Crystal; Symmetry; System; Functional; Result; experiment
FeCoPdNi; Pmmm; -; EAM (force field); "shear modulus (Hill average) 52.62 GPa; Young's modulus (Hill average) 141.8 GPa; Poisson's ratio (Hill average) 0.348; longitudinal speed of sound in a polycrystal 4.888 km/s; transverse speed of sound in a polycrystal 2.361 km/s; elastic Debye temperature 342.2 K"; -
moschelite (HgI); I4/mmm; -; LDA; volume 31.9 Å³/atom; volume 35.39 Å³/atom (diffraction)
CaBe2Ge2-type SmNi2As2; -; -; PBE; "lattice constant a 4.183 Å; lattice constant c 9.437 Å"; -
ordered Cd0.5Zn0.5Se; P3m1; uniaxial [0001] strain of +1.5%; PBE0@PBE; calculated smallest direct gap 2.252 eV; unstrained Cd0.5Zn0.5Se (alloy, F-43m): band gap 2.1 eV (experimental value quoted from Adachi's 2009 compilation)